Computed values

SrCrO₄ (strontium chromate) in Cmcm, #63 by HSE06 → calculated minimum direct band gap 3.89 eV, bandgap calculated with spin–orbit coupling (SOC) 3.89 eV [observed: SrCrO4 (P21/c): band gap 2.44 eV (powder, UV-visible diffuse reflectance)]